delafossite CuGaO2, -1% biaxial strain in the (0001) plane by PBEsol → volume 10.8 Å³ per atom; vs measured: unstrained CuGaO2 (R-3m): volume = 11.32 Å³/atom (diffraction)